* TiPdAu in I4mm, no. 107, -1.5% biaxial strain in the (110) plane: r²SCAN wavenumber of the lowest-lying optical phonon at the Brillouin zone centre (negative if imaginary) 127.1 cm-1
* Cs2NaAlBr3F3 in Fmm2, no. 42: r²SCAN mean atomic volume 27.5 Å³ per atom
* Ga2AlN3 in Imm2, no. 44: M06 calculated E_gap 4.44 eV [expt.: Ga2AlN3 (alloy, P63mc): band gap 4.09 eV (film, photoluminescence peak)]
* Ge2Sb2Se5 in R3m: rVV10 wavenumber of the lowest-lying optical phonon at the Brillouin zone centre (negative if imaginary) 25.28 cm-1
* Nb6CuAg3 in Amm2, no. 38: GGA-PBEsol (remark: doubtful: it relaxed to a cell whose proportions differ from the given one's by over 8%) isotropic aggregate VP 5.207 km s⁻¹, isotropic aggregate VS 2.642 km s⁻¹, Debye temperature from elastic constants 344.5 K
* SrPdZnGa in Cm: HSE calculated E_gap 0.00 eV
* Zn3S2Te in I-4m2: PET-OMat-S (machine-learned potential) wavenumber of the lowest-lying optical phonon at the Brillouin zone centre (negative if imaginary) 55.43 cm-1
* Cd6TeS5 in Cm: HSE06+D3(BJ) incompressibility 33 GPa
* SrSiAs2 in I-42d: GGA-PBEsol mean atomic volume 24.7 Å³ per atom
* ordered CdSnS1.5Te0.5 in Amm2, no. 38: LDA mean atomic volume 23.1 Å³ per atom
* BaRaCaSeO6 in F-43m, no. 216: vdW-DF2 G_Hill 61.57 GPa, VRH Young's modulus 153.0 GPa, C11 176.8 GPa, C12 60.15 GPa, C44 63.83 GPa
* ordered Ba0.5Sr0.5CaGe in Pmn21, no. 31, on the lattice of BaSrCa2Sn2: HSE calculated E_gap 0.74 eV